Compound & Space group & System & lab value & Functional & Remark & Top optical phonon [cm⁻¹] \\
\hline
rock-salt ScSb & Fm-3m & +1% biaxial strain in the (110) plane & - & MACE-MPA-0 (machine-learned potential) & without LO-TO splitting & 195 \\
half-Heusler TaCoSn & - & - & - & PET-OMat-S (machine-learned potential) & without LO-TO splitting & 246 \\
hexagonal CaZn5 & P6/mmm, No. 191 & - & - & GGA-PBEsol & without LO-TO splitting & 240 \\
trigonal In2GaN3 & P-3m1, No. 164 & - & - & PET-OMAD-S (machine-learned potential) & without LO-TO splitting & 541 \\
YCu & Pm-3m & - & - & GGA-PBEsol & without LO-TO splitting & 147 \\
gray tin (elemental tin) & - & under biaxial strain of +0.5% in the (001) plane & Sn (diamond cubic (alpha-Sn), Fd-3m): highest zone-centre phonon 198 cm⁻¹ (film, 300 K, Raman spectroscopy) & r2SCAN meta-GGA & without LO-TO splitting & 188 \\
tetragonal Sc2Fe & I4/mcm, No. 140 & - & - & GGA-PBEsol & without LO-TO splitting & 270 \\
nickeline (nickel monoarsenide) & - & - & - & GGA-PBEsol & without LO-TO splitting & 299 \\
rock-salt hafnium(III) nitride & Fm-3m, No. 225 & - & - & GGA-PBEsol & without LO-TO splitting & 503 \\
fluorite-type lanthanum dihydride & - & under biaxial strain of +1% in the (001) plane & - & r2SCAN meta-GGA & without LO-TO splitting & 954 \\
rhombohedral yttrium hypocarbide & R-3m, No. 166 & +3% strain along [0001], no Poisson relaxation & - & GGA-PBEsol & without LO-TO splitting & 393 \\
hexagonal lutecium & P6_3/mmc, No. 194 & - & - & GGA-PBE & without LO-TO splitting & 121 \\